Computed values

With PET-OMat-S (machine-learned potential), we obtain for MnZrO3 (R3c) (+1.5% biaxial strain in the (0001) plane) an atomic volume of 12.7 Å^3/atom.
Calculations on Ta7Co6 mu phase with MVS yield a calculated energy band gap of 0.00 eV.
Calculations on Hg4SnS5 (R-3m) with DFT (r2SCAN) yield a density of states N(E) averaged over approximately E_F ± 0.2 eV of 0.225 states/eV per atom.
Calculations on CrRuIr2 (P4/mmm) with SCAN (remark: doubtful) yield an enthalpy of formation of -0.28 eV atom⁻¹.
With DFT (r2SCAN), we obtain for Fe2BC3 (Fmm2) (remark: doubtful) an atomic volume of 8.0 Å^3/atom.
With DFT (r2SCAN), we obtain for CaHF (F-43m) a threshold energy for strong absorption (10 per micrometer) of 5.536 eV, a reflectivity R(λ = 589 nm) of 6.372 %, a refractive index at 589 nm of 1.675, a 589 nm extinction coefficient of 0.000, a refractive index at 193 nm of 1.725 and a 193 nm extinction coefficient of 0.656.
Calculations on Li3NpS4 (Fmmm) with hybrid DFT (HSE06) (remark: doubtful) yield a calculated energy band gap of 0.81 eV.
With DFT (r2SCAN), we obtain for GdNiAl4Ge2 (R-3m) a magnetic moment of 0.88 μ_B/atom. Experiment gives it a saturation moment per atom of 0.8413 μB (polycrystal, in a saturating field, 3 K, VSM magnetisation at 80 kOe).
Calculations on Sr2SnZr3O9 (P4/mmm) with DFT (PBEsol) yield a harmonic mean of the directional hole effective masses of 1.624 mₑ.
With LAK, we obtain for ordered PtRuGe0.5Si1.5 (Pm) (on the lattice of Pt2Ni2GeSi3) a density of states N(E) averaged over approximately E_F ± 0.2 eV of 0.533 states/eV per atom.
With GLLB-SC, we obtain for PbHg2S3 (P3m1) (on the lattice of PbCd2S3) an effective mass of electrons of 0.19 mₑ.
Calculations on Pd3Se4 (C2/m) with HSE12s yield an atomic volume of 19.4 Å^3/atom.